Formula	Symmetry	Case	Method	Theoretical band gap [eV]	measured
MgScTi₄Co₆	I4/mmm	external pressure of 5 GPa	r²SCAN	0.00	-
Ne	Fm-3m	-	LDA	11.96	Ne (Fm-3m): band gap 21.58 eV (at an unstated temperature, by optical transmission, on a film)
AlBN₂	P-4m2	biaxially strained by -3% in the (110) plane	GLLB-SC	4.67	-
LiSeAsS	Cm	biaxially strained by -0.5% in the (100) plane	MN12-SX	1.00	-
C₆H₈Cl₄Hg₂N₂	P-1	-	HSE06+D3(BJ)	4.11	-
ZrMnRhGe	F-43m	in the TiMnRhGe lattice	BEEF-vdW	0.29	-
HfTaTi₂O₈	C2/m	biaxially strained by +3% in the (001) plane	r²SCAN	0.00	-
W₃Pt	Pm-3n	-	HSE06	0.00	-
C26H16Se2	P21/c	-	r²SCAN0	3.62	-
C₂H₃AuClN	P2₁/m	external pressure of 1 GPa	GW (G0W0@r²SCAN)	5.29	-
Ca2GeSe4	Cmmm	on the lattice of Ca2SnSe4	HSEsol	0.43	-
NaAuC₂	P4/mmm	ε_biax = +2% in the (001) plane, all other strains zero	GGA-PBEsol	1.16	-